Calculated properties

1. Ba₁₁W₄O₂₃ [P1, No. 1]: r2SCAN+U ΔSCF, scaled to measurement estimated lowest 4f→5d absorption energy of Ce³⁺ 2.60 eV
2. La₂SiO₄(CN₂) [P2₁/c, No. 14]: r2SCAN+U ΔSCF, scaled to measurement estimated lowest 4f→5d absorption energy of Ce³⁺ 3.78 eV
3. Ba₂Cd₂(PO₄)₂(SeO₃) [P2₁/c, No. 14]: r2SCAN+U ΔSCF, scaled to measurement estimated lowest 4f→5d absorption energy of Ce³⁺ 4.01 eV
4. CsLaP₂S₆ [P2₁/c, No. 14]: PBEsol ΔSCF, scaled to measurement estimated lowest 4f→5d absorption energy of Ce³⁺ 3.56 eV
5. GdGaF₆ [R-3, No. 148]: r2SCAN+U ΔSCF, scaled to measurement estimated lowest 4f→5d absorption energy of Ce³⁺ 4.48 eV
6. Gd₃GaO₆ [Cmc2₁, No. 36]: PBEsol ΔSCF, scaled to measurement estimated lowest 4f→5d absorption energy of Ce³⁺ 3.11 eV
7. HeLu2Hf2O7 [Fd-3m]: r2SCAN+U ΔSCF, scaled to measurement estimated lowest 4f→5d absorption energy of Ce³⁺ 3.46 eV
8. strontium magnesium pyrophosphate [P2₁/c, No. 14]: r2SCAN+U ΔSCF, scaled to measurement estimated lowest 4f→5d absorption energy of Ce³⁺ 4.32 eV
9. NaBa₄Al₂B₈O₁₈Cl₃ [P4₂nm, No. 102]: PBEsol ΔSCF, scaled to measurement estimated lowest 4f→5d absorption energy of Ce³⁺ 3.98 eV
10. gadolinium gallium garnet [Ia-3d, No. 230]: r2SCAN+U ΔSCF, scaled to measurement estimated lowest 4f→5d absorption energy of Ce³⁺ 2.84 eV
11. β-Gd₂B₄O₉: PBEsol ΔSCF, scaled to measurement estimated lowest 4f→5d absorption energy of Ce³⁺ 4.11 eV
12. Ba2LuSbO6 [Fm-3m]: r2SCAN+U ΔSCF, scaled to measurement estimated lowest 4f→5d absorption energy of Ce³⁺ 3.20 eV
13. Sr₃Zr₂O₇ [I4/mmm, No. 139]: PBEsol ΔSCF, scaled to measurement estimated lowest 4f→5d absorption energy of Ce³⁺ 3.38 eV
14. KNa₂GdI₆ [C2, No. 5]: r2SCAN+U ΔSCF, scaled to measurement estimated lowest 4f→5d absorption energy of Ce³⁺ 3.18 eV
15. BaCdCl₄ [P4/nbm, No. 125]: r2SCAN+U ΔSCF, scaled to measurement estimated lowest 4f→5d absorption energy of Ce³⁺ 3.79 eV
16. K₃GdI₆ [P2₁/c, No. 14]: r2SCAN+U ΔSCF, scaled to measurement estimated lowest 4f→5d absorption energy of Ce³⁺ 3.19 eV
17. La9Al5S21 [P63]: r2SCAN+U ΔSCF, scaled to measurement estimated lowest 4f→5d absorption energy of Ce³⁺ 2.79 eV
18. Na2TlGdCl6 [R-3]: r2SCAN+U ΔSCF, scaled to measurement estimated lowest 4f→5d absorption energy of Ce³⁺ 3.69 eV
19. orthorhombic perovskite lanthanum yttrium oxide: PBEsol ΔSCF, scaled to measurement estimated lowest 4f→5d absorption energy of Ce³⁺ 3.81 eV
20. Y2ZrO5 [C2/c]: PBEsol ΔSCF, scaled to measurement (remark: in a strongly distorted host) estimated lowest 4f→5d absorption energy of Ce³⁺ 3.04 eV
21. Na₂GdCl₅ [Pnma, No. 62]: r2SCAN+U ΔSCF, scaled to measurement estimated lowest 4f→5d absorption energy of Ce³⁺ 3.70 eV
22. Ba₃Si₆O₉N₄ [P3, No. 143]: r2SCAN+U ΔSCF, scaled to measurement estimated lowest 4f→5d absorption energy of Ce³⁺ 3.94 eV
23. Sr₂Sn(OH)₈ [P2₁/c, No. 14]: r2SCAN+U ΔSCF, scaled to measurement estimated lowest 4f→5d absorption energy of Ce³⁺ 3.68 eV
24. NaGdCl₄ [P-1, No. 2]: r2SCAN+U ΔSCF, scaled to measurement estimated lowest 4f→5d absorption energy of Ce³⁺ 3.70 eV